DFT results

According to DFT-HSE06, GaBa₂O₃Br [P4/nmm, No. 129] (at a pressure of 9 GPa) has a theoretical bandgap of 3.83 eV.
At the DFT-r2SCAN level, Cd₄Y [P2₁/m, No. 11] (constrained to the YGa₄ lattice) shows a theoretical bandgap of 0.00 eV.
According to GFN1-xTB (tight binding), SbB₃N₄ [Cm, No. 8] has a theoretical bandgap of 0.00 eV.
At the DFT-HSE06 level, 9R Li [R3̄m, No. 166] shows a theoretical bandgap of 0.00 eV. Experiment gives it a band gap of 0 eV (a metal, no gap).
According to DFT (LDA), orthorhombic AgCNS has a theoretical bandgap of 2.09 eV. When AgCNS (C2/c) is measured, the band gap is 3.4 eV (powder, nanostructure, diffuse reflectance).
At the DFT-PBEsol level, Cu₃SnO₄ [Pmm2, No. 25] shows a theoretical bandgap of 0.00 eV.
According to r2SCAN+rVV10, Ga₄SSeTe₄ [R3m, No. 160] has a theoretical bandgap of 0.00 eV.
At the DFT-HSE06 level, In3Ga2Sb5 [I-4m2] shows a theoretical bandgap of 0.31 eV.